crystal	space group	method	remark	formation energy per atom [eV per atom]	experiment
La4Ru3Cu	Pmm2, #25	PBEsol	-	-0.12	-
Mg2Al2MnS6	C2/m	PBEsol	-	-1.10	-
MgNi2Si3	I4/mmm, #139	PBEsol	-	-0.38	-
ordered Rb0.5Na2.5As	Immm, #71	BEEF-vdW	-	-0.38	-
Pd6BBi2	Fm-3m	PBEsol	-	-0.26	-
GaBi	Pm-3m, #221	SCAN	-	0.23	-
CCl2F2	Fdd2	r2SCAN+D3(BJ)	-	-1.12	-
Hf6GeAs2	P3, #143	PET-MAD-S 1.6 (machine-learned potential)	-	-0.78	-
Fe7Ni	P2/m	MACE-MPA-0 (machine-learned potential)	-	0.01	-
MgAl2Ga	I-4m2, #119	LDA	-	0.03	-
ZrTaCoSi2	I-4m2, #119	HSE06	doubtful: it includes the strain energy of another functional's geometry	-0.53	-
Cd6Rh2Pt	P-3m1, #164	SOGGA11	-	-0.06	-
Co3Pt5	P4/mmm, #123	LDA	-	-0.07	-
Y2CrPt3Si4	P-4m2, #115	r²SCAN	-	-1.05	-
Cu5Hg2Al	I4/mmm, #139	vdW-DF3-opt2	-	0.02	-
Pd6Mg2B	Fm-3m, #225	LDA	doubtful: it includes the strain energy of another functional's geometry	-0.62	-
HfNbCSn	P-3m1	SOGGA	-	-0.73	-
W2Ti2STe7	P3m1, #156	rev-vdW-DF2	-	-0.37	-
V4TiC5	R-3m, #166	PBEsol	-	-0.62	-
Mo4S2Te3Se3	Pm, #6	rVV10	-	-0.50	-
K2Cd2STeSe	Cm, #8	r²SCAN	doubtful: it includes the strain energy of another functional's geometry	-1.02	-
Mo2ZnC	R-3m	HSE06	-	0.05	-
Ca10N4SeS3	P1, #1	TM	doubtful: it includes the strain energy of another functional's geometry	-1.38	-
Cs2Li4UO6	P-3m1, #164	HSE06	-	-2.19	-
joséite-B (Bi4Te2S)	-	PET-OMat-S+D3(BJ) (machine-learned potential)	-	-0.22	-
CaMgCu2As2	P-3m1, #164	MACE-MPA-0 (machine-learned potential)	-	-0.56	-
TiOF2	P4/mmm, #123	LAK	doubtful: it includes the strain energy of another functional's geometry	-3.55	-
BaPbCl4	P4/mmm, #123	SCAN	-	-2.12	-
La3Se4	R-3m	rVV10	-	-1.89	La3Se4 (I-43d): formation enthalpy -1340 kJ/mol, or -1.984 eV/atom (298 K)
ScNiZnAl	F-43m, #216	MACE-MPA-0 (machine-learned potential)	-	-0.47	-
Cu6PbWSe8	F-43m, #216	PET-OMAD-S (machine-learned potential)	-	-0.24	-
Sn3C2	I-4m2	OFR2	doubtful: it includes the strain energy of another functional's geometry	0.90	-